First-principles data

Compound, Symmetry, System, Method, Result, measured
LaPdSi, "P6̄m2, #187", -2.4% uniaxial strain along [1-100], HISS+SOC, electronic density of states near the Fermi level (within about 0.2 eV) 0.465 states/eV per atom; ⟨vF⟩ 5.962 10⁵ m/s; energy relative to the unstrained structure 3.495 meV atom⁻¹; uniaxial stress (tension positive) -1.996 GPa, -
MnGaO₃, "P6₃/mmc, #194", on the lattice of NiGaO3, PBEsol, net magnetic moment μ 0.8 μB per atom, -
NaLuS₂ (sodium lutetium sulfide), "R3̄m, #166", -3% biaxial strain in the (0001) plane, PBEsol, static dielectric constant ε0 13, -
ordered GaAs₀.₇₅Sb₀.₂₅, "P4̄m2, #115", -, LDA, calculated Eg 0.0 eV, "GaAs0.75Sb0.25 (alloy, F-43m): band gap 1.08 eV (film, 300 K, photoemission)"
α-lithium gallate, "R3̄m, #166", -, HSE06, calculated Eg 5.9 eV, "LiGaO2 (Pna21): band gap 5.6 eV (powder, optical band gap)"
Pb2BiSbSe5, Cm, on the lattice of Sn2BiSbSe5, HSE06, "calculated direct gap Eg,dir 0.725 eV", -
ordered Sn₀.₅Ge₀.₅, "R3̄m, #166", -1% biaxial strain in the (0001) plane, PET-OMat-S (machine-learned potential), cell volume per atom 30 Å³ per atom, -
ScBrI₂, "Cm, #8", -, rVV10, heat of formation -1.5 eV/atom, -